Ge5C (No. 4) (+1.5% [010] uniaxial strain) was studied in HISS (remark: doubtful: it relaxed to a cell whose proportions differ from the given one's by over 8%), where its V/N equals 17.0 Å³/atom.
Within HISS, Ga3Cu2La (No. 191) ((10-10) biaxial strain, ε = -0.8%) is found to have a V/N of 17.3 Å³/atom.
Within PET-OMat-S (machine-learned potential), Co2LaBSi (No. 107) is found to have a V/N of 15.0 Å³/atom.
Within DFT-PBEsol, Al2W3Ti3C4 (No. 164) is found to have a V/N of 12.3 Å³/atom.
Within PET-OMat-S (machine-learned potential), Pb4CaSe3S2 (No. 8) is found to have a V/N of 28.2 Å³/atom.
SnCdPbTe3 (No. 44) was studied in DFT-PBEsol, where its V/N equals 30.5 Å³/atom.
Within DFT-PBEsol, SrS3 (Aea2) is found to have a V/N of 23.9 Å³/atom.
SnPt2Ir (No. 123) was studied in PET-OMat-S (machine-learned potential), where its V/N equals 16.3 Å³/atom.
Within DFT-PBEsol, SiGe9 (I-4m2) (+1.6% uniaxial strain along [110]) is found to have a V/N of 22.7 Å³/atom.
Te (P3121) (+0.5% uniaxial strain along [0001]) was studied in DFT-PBEsol (remark: doubtful: it relaxed to a cell whose proportions differ from the given one's by over 8%), where its V/N equals 32.1 Å³/atom. Experimentally, unstrained Te (P3121) has a volume of 34.00 Å³/atom (diffraction).
H (No. 139) (pressurized to 2 GPa) was studied in HSE06+D3 (remark: doubtful: two programs disagree under rVV10), where its V/N equals 7.5 Å³/atom.
Within Stillinger-Weber (force field), ZnS (No. 186) ((0001) biaxial strain, ε = +2%) is found to have a V/N of 20.1 Å³/atom. In the lab, unstrained ZnS (16-layer polytype, P63mc) shows a volume of 19.78 Å³/atom (diffraction).